Calculated properties

| formula | symmetry | system | method | remark | highest zone-center phonon [cm⁻¹] | measured |
|---|---|---|---|---|---|---|
| HgSnSeTe | No. 38 | - | rVV10 | without LO-TO splitting | 167 | - |
| SrCuSn | P63/mmc | - | r²SCAN | without LO-TO splitting | 203 | - |
| Co3Cu5 | Pmm2 | - | SevenNet-0 (machine-learned potential) | without LO-TO splitting | 229 | - |
| C₆H₃I₃ | No. 19 | 1.5 GPa | HSE06+D3 | without LO-TO splitting | 3217 | - |
| NpO2F2 | R-3m | +3% uniaxial strain along [11-20], other dimensions held | MACE-MPA-0+D3(BJ) (machine-learned potential) | without LO-TO splitting | 945 | - |
| TiZnPb₂ | No. 123 | - | HSE03 | without LO-TO splitting | 167 | - |
| Ni2GeSe4 | Fd-3m | - | HSE06 | doubtful: the run may have ended in a false, metastable or unconverged electronic or spin state; without LO-TO splitting | 243 | - |
| La₆InSe₈ | No. 225 | - | PET-OMat-S (machine-learned potential) | without LO-TO splitting | 173 | - |
| Ca4NiPd3Zn2 | C2 | - | PET-OMat-S (machine-learned potential) | without LO-TO splitting | 204 | - |
| SrBa₄Se₄S | No. 71 | - | PET-OMat-S (machine-learned potential) | without LO-TO splitting | 205 | - |
| cesium uranate | No. 139 | biaxial ε_∥ = +2.25%, (001) plane | PBEsol | without LO-TO splitting | 684 | - |
| PtPd5 | C2/m | - | EAM (force field) | without LO-TO splitting | 218 | - |
| Sn₅Ge₆C | No. 156 | - | PET-OMAD-S (machine-learned potential) | without LO-TO splitting | 588 | - |
| UV2 | Fd-3m | - | MACE-MPA-0 (machine-learned potential) | without LO-TO splitting | 235 | - |
| NbPd₂Al | No. 123 | - | PBEsol | without LO-TO splitting | 312 | - |
| C₁₆H₈N₂ | No. 2 | 1 GPa | r2SCAN+D3(BJ) | without LO-TO splitting | 3219 | - |
| MgTiN2 | P3m1 | - | PET-OMat-S (machine-learned potential) | without LO-TO splitting | 679 | - |
| Y₂Ni₂CGe₂ | No. 12 | - | MACE-MPA-0 (machine-learned potential) | without LO-TO splitting | 700 | - |
| BeCdSnO4 | I-4 | - | PBEsol | without LO-TO splitting | 763 | - |
| BYNO | No. 225 | uniaxial strain ε = -0.5% along [111] | PBEsol | without LO-TO splitting | 808 | unstrained Ba2YNbO6 (Fm-3m): highest zone-centre phonon = 806 cm⁻¹ (powder, Raman) |
| CrFe₅Zn₂ | No. 139 | - | PET-OMat-S (machine-learned potential) | without LO-TO splitting | 255 | - |
| CaMgSb₂ | No. 139 | - | PET-OMAD-S (machine-learned potential) | without LO-TO splitting | 281 | - |
| FePt₂Ga | No. 123 | - | LDA | without LO-TO splitting | 221 | - |
| Ta2Ru5 | R-3m | - | PET-OMAD-S (machine-learned potential) | without LO-TO splitting | 215 | - |